First-principles data

According to vdW-DF-C09, Mn substituting for Cr in RbCdCrCl6 (space group P312) (1 in 6) (remark: doubtful) has a calculated widest band gap in the vicinity of the Fermi level of 0.736 eV.
According to HSEsol, alpha-W₂La₂O₉ has a calculated widest band gap in the vicinity of the Fermi level of 4.428 eV and a calculated HOMO-LUMO energy gap ΔE_HL of 4.428 eV.
According to HISS, N-site Ge (Ge_N) in La₅NO₂S₄ (space group P1̄, #2) (sublattice concentration 1/4) has a calculated widest band gap in the vicinity of the Fermi level of 1.043 eV, a calculated HOMO-LUMO energy gap ΔE_HL of 0.950 eV, a net spin magnetisation per cell of 1 μ_B and a maximum site-projected spin moment of 0.388 μ_B.
According to HSE06, Ga2AlN3 (space group Pm) has a calculated widest band gap in the vicinity of the Fermi level of 3.689 eV and a calculated HOMO-LUMO energy gap ΔE_HL of 3.689 eV. Measurements on Ga2AlN3 (alloy, P63mc) find a band gap of 4.09 eV (film, photoluminescence peak).
At the r2SCAN level, boron incorporated on the copper sublattice (site 1 of 2) in kesterite-type CZGS (1 in 8) shows a calculated widest band gap in the vicinity of the Fermi level of 0.728 eV and a calculated HOMO-LUMO energy gap ΔE_HL of 0.728 eV. In experiments on undoped Cu2ZnGeS4 (kesterite, I-4), the band gap is 1.85 eV (direct).
At the SCAN+rVV10 level, a neutral vanadium monovacancy (v_V) in NiSe₂V₂O₁₀ (space group P1̄, #2) (30-atom host supercell) shows a calculated widest band gap in the vicinity of the Fermi level of 0.235 eV and a calculated HOMO-LUMO energy gap ΔE_HL of 0.235 eV.
At the HSE06 level, S substituting for O (next to 1 Ge, 1 Hf and 1 Si) in HfGeSi2O8 (space group Cmm2) (1 in 16) shows a calculated widest band gap in the vicinity of the Fermi level of 4.347 eV and a calculated HOMO-LUMO energy gap ΔE_HL of 4.347 eV.
At the HSE06 level, Cd-site Mn (Mn_Cd) (site 2 of 4) in Cd₄Mg₂S₅Se (space group Cm, #8) (sublattice concentration 1/12) shows a calculated widest band gap in the vicinity of the Fermi level of 2.624 eV, a calculated HOMO-LUMO energy gap ΔE_HL of 2.624 eV, a net spin magnetisation per cell of 5 μ_B and a maximum site-projected spin moment of 4.484 μ_B.